CdZn4STe4 (Imm2) by Stillinger-Weber (force field) -> bulk modulus 58 GPa
IrPtCu2Al8 (P422) by PET-MAD-S 1.6 (machine-learned potential) -> bulk modulus 124 GPa
chalcopyrite cadmium silicon arsenide by DFT (PBE) -> bulk modulus 59 GPa
LiLaSb2 (P4/nmm) by SevenNet-0 (machine-learned potential) -> bulk modulus 50 GPa
AlVC2 (P63mc) by MACE-MPA-0 (machine-learned potential) -> bulk modulus 180 GPa
In4Ga6ScAlN12 (Cm) by MACE-MPA-0 (machine-learned potential) -> bulk modulus 127 GPa
HgBrI (P-4m2) by MACE-MPA-0+D3(BJ) (machine-learned potential) -> bulk modulus 12 GPa
GeSi4C (P3m1) by PET-OMat-S (machine-learned potential) -> bulk modulus 93 GPa
Y4In3Cu (Im-3m) by DFT (PBEsol) -> bulk modulus 68 GPa
InGaAl4P6 (Cm) by PET-OMAD-S (machine-learned potential) -> bulk modulus 79 GPa
TiRuO4 (P-421m) by DFT (PBE) -> bulk modulus 232 GPa
Hf2TiC3 (P-3m1) by DFT (PBEsol) -> bulk modulus 262 GPa
ScInAl2O6 (R3) by SevenNet-0 (machine-learned potential) -> bulk modulus 171 GPa
SnCSi6 (Pm) by DFT-LDA -> bulk modulus 103 GPa
CoRh2Ir (Pmm2) by PET-OMat-S (machine-learned potential) -> bulk modulus 221 GPa
CuAu-type copper indium diselenide by DFT (PBEsol) -> bulk modulus 64 GPa; vs lab value: CuInSe2 (I-42d): bulk modulus = 72 GPa (X-ray diffraction in a diamond anvil cell)
Ni6PGa2 (P-62m) by PET-OMat-S (machine-learned potential) -> bulk modulus 167 GPa
Mn3Co (Pm-3m) by DFT (PBEsol) (remark: doubtful) -> bulk modulus 311 GPa
Mn6MgInC2 (Fm-3m) by r2SCAN meta-GGA (remark: doubtful) -> bulk modulus 105 GPa
Nb3W (Fm-3m) by DFT (PBE) -> bulk modulus 201 GPa
B3 aluminum phosphide by DFT-LDA -> bulk modulus 90 GPa; vs lab value: bulk modulus = 95 GPa
YAlIn2N4 (Cmmm) by PET-OMat-S (machine-learned potential) -> bulk modulus 171 GPa
ScBiAlGaO6 (R3) by DFT (PBEsol) -> bulk modulus 161 GPa
BeAlGaO4 (P21/m) by MACE-MPA-0 (machine-learned potential) -> bulk modulus 146 GPa
B1 lithium chloride by PET-OMat-S (machine-learned potential) -> bulk modulus 32 GPa; vs lab value: bulk modulus = 29.68 GPa (298 K, isothermal)
Na3TlTe3 (Pm-3m) by r2SCAN meta-GGA -> bulk modulus 24 GPa
Sr2InAl7 (C222) by DFT (PBEsol) -> bulk modulus 55 GPa
GdErV2O8 (I-4m2) by PET-OMat-S (machine-learned potential) -> bulk modulus 125 GPa
B1 tantalum carbide by r2SCAN meta-GGA -> bulk modulus 340 GPa; vs lab value: bulk modulus = 330 GPa
HfZrN2 (P4/mmm) by r2SCAN meta-GGA -> bulk modulus 277 GPa
GaAlNP (P3m1) by SevenNet-l3i5 (machine-learned potential) -> bulk modulus 90 GPa
Li4Ag8Zn3Ga (Pm-3m) by SevenNet-0 (machine-learned potential) -> bulk modulus 69 GPa